First-principles data

Compound, Space group, System, Method, Remark, Result, experiment
PbSi3Ge4, "Cm, no. 8", -, PET-MAD-S 1.6 (machine-learned potential), without LO-TO splitting, maximum zone-center phonon frequency (no LO-TO splitting) 393 1/cm, -
trigonal tellurium, -, under biaxial strain of -1.5% in the (10-10) plane, PBE+D3(BJ), -, E_strain 3.465 meV atom⁻¹; average in-plane stress (tensile positive) -1.070 GPa, -
rutile vanadium dioxide, "P42/mnm, no. 136", uniaxially strained by +1% along [100], LDA, -, DOS within ~0.2 eV of EF 0.676 states/eV per atom; spin polarization near the Fermi level 43.34 %; largest atomic spin magnetic moment 0.835 Bohr magnetons, -
NbW2CN2, P-6m2, -, LDA, -, a-axis lattice constant 2.888 Å; cell length c 8.471 Å; volumetric mass density 13.59 g/cm^3; average nearest-neighbour interatomic distance 2.176 Å; shortest Nb nearest-neighbour distance 2.212 Å; distance from niobium to the furthest atom in its first coordination sphere 2.212 Å, -
AlLuO3, P-3m1, -, mBJ, -, average electron effective mass 0.46 mₑ, -
TiHf2CN2, "P-3m1, no. 164", -, PBE, -, computed energy band gap 0.00 eV, -
KNi2In9, "P6/mmm, no. 191", under biaxial strain of +1% in the (11-20) plane, PBEsol, -, cell volume per atom 23.8 A^3/atom, "unstrained KNi2In9 (P6/mmm): volume = 23.64 Å³/atom (293 K, diffraction)"
NiMn, "R-3m, no. 166", -, PBEsol, doubtful, cell volume per atom 10.3 A^3/atom, NiMn (P4/mmm): volume = 11.89 Å³/atom (diffraction)
β-indium monoselenide, -, starting from the P63/mmc structure, PBE+D3(BJ), -, C33 36.93 GPa; C44 8.53 GPa, -
Ir3NiO6, "Cmmm, no. 65", -, r2SCAN, -, magnetic moment 0.20 μ_B/atom, -
In5GaAlN7, R3m, +1.2% biaxial strain in the (0001) plane, PBE, -, cell volume per atom 14.9 A^3/atom, -
CdZnTe2, "P3m1, no. 156", "uniaxial ε_[11-20] = +1.5%, ε⊥ = 0", bond-order (force field), -, lowest ω_opt(Γ) (< 0 if imaginary) 61.80 1/cm, -